Simulation summary

Ga2GeSiO7 (Cm)
functional: PBEsol
volume: 10.9 Å³ per atom

Ge5Si7 (Cm, monoclinic)
functional: r2SCAN
volume: 21.2 Å³ per atom

ordered GeSe0.8Te0.2 (C2/m, monoclinic), at 0.5 GPa
functional: PET-OMat-S (machine-learned potential)
volume: 23.4 Å³ per atom

HfWO5 (Pmma), at 10 GPa
functional: PBEsol
volume: 12.0 Å³ per atom

WC-type MoN (P-6m2, hexagonal)
functional: PBEsol
volume: 9.9 Å³ per atom
measured: MoN (P63mc): volume 10.01 Å³/atom (diffraction)

In6N5P (P3m1, trigonal), -1.6% biaxial strain in the (0001) plane
functional: PET-OMAD-S (machine-learned potential)
volume: 16.6 Å³ per atom

Na8MnAs4 (Fd-3m)
functional: PBE
volume: 25.0 Å³ per atom

AgAl2Cd4Ir (R3m, rhombohedral), at 10 GPa
functional: PBEsol
volume: 17.4 Å³ per atom